Simulation summary

Calculations on Ga<sub>2</sub>Pu (P6/mmm) with vdW-DF-cx (remark: doubtful: it includes the strain energy of another functional's geometry) yield an E<sub>f</sub> of -0.48 eV/atom. As measured, it has a formation enthalpy of -189.9 kJ/mol (solution calorimetry).